## ordered Hf0.25Zr0.75O2 [C222]
LDA results
static relative permittivity: 14.0

## TiO2-II [Pbcn]
PBE results
static relative permittivity: 81.7
lab value: TiO2 (phase not stated): static permittivity 96 (polycrystal, 298 K, at 1 MHz)

## Ga2AlN3 [P3m1]
PBEsol results
static relative permittivity: 9.7

## zinc-blende ZnSe [F-43m], +2% uniaxial strain along [111]
PBEsol results
remark: doubtful
static relative permittivity: 10.5
lab value: unstrained ZnSe (F-43m): static permittivity 9.2 (300 K)

## CaCdBr4 [P2/m]
PBE+D3(BJ) results
static relative permittivity: 7.0

## MgH4ZnO4 [P2/m], -2.4% biaxial strain in the (100) plane
PBE+D3(BJ) results
static relative permittivity: 8.5

## arsenopyrite (iron arsenic sulfide), -4.5% biaxial strain in the (100) plane
PBE results
remark: doubtful
static relative permittivity: 34.6

## MgTiO3 (magnesium titanate) [P4mm]
r2SCAN+D3(BJ)-ATM results
static relative permittivity: 12.8
lab value: MgTiO3 (R-3): static permittivity 17 (ceramic, at 1 MHz)

## ordered Ge0.5Si0.5O2 [I-4], +2.25% biaxial strain in the (001) plane
PBE results
static relative permittivity: 4.5

## zinc-blende aluminum phosphide [F-43m]
PBEsol results
static relative permittivity: 10.5
lab value: static permittivity 9.8 (compilation)

## In2GaAlP4 [Cm]
PBEsol results
remark: doubtful
static relative permittivity: 12.8

## wurtzite gallium phosphide [P6_3mc]
PBEsol results
remark: doubtful
static relative permittivity: 12.3
lab value: GaP (zincblende, F-43m): static permittivity 11.1 (298 K)

## ordered Hf0.5Zr0.5O2 [P-4m2]
PBE results
static relative permittivity: 137.7
lab value: Hf0.5Zr0.5O2 (alloy, mixed orthorhombic/tetragonal): static permittivity 61 (298 K, 10 nm ALD film, oxygen-deficient (0.1 s ozone dose), 1 kHz, zero bias, small-signal capacitance)

## Mg3S2Se [P3m1]
PBEsol results
static relative permittivity: 7.0

## NaScO2 [I4_1/amd], at 4.5 GPa
PBEsol results
remark: doubtful
static relative permittivity: 28.5

## Cs2O6IBr [Cm], -3% biaxial strain in the (001) plane
PBEsol results
static relative permittivity: 6.7

## In3AlP3As [P3m1]
PBEsol results
remark: doubtful: the k-mesh, or the interpolation on it, may be too coarse
static relative permittivity: 13.9

## Al2Se2ClBr [Pmm2], -1.2% biaxial strain in the (001) plane
PBE+D3(BJ) results
static relative permittivity: 12.3

## LiZnPS4 [I-4], -4.5% biaxial strain in the (001) plane
PBEsol results
static relative permittivity: 7.7

## Pb2TiSiO6 [Fm-3m]
PBEsol results
static relative permittivity: 130.0

## Cs2SiF6 [Fm-3m], +1% uniaxial strain along [111]
r2SCAN+D3(BJ) results
static relative permittivity: 4.7

## K2NiF4-type dicalcium silicate
PBEsol results
static relative permittivity: 15.7

## ordered SnS1.5Se0.5 [P3m1]
PBE+D3(BJ) results
remark: doubtful
static relative permittivity: 16.5

## ordered Ge1.5Si1.5N4 [P-6]
PBEsol results
static relative permittivity: 9.2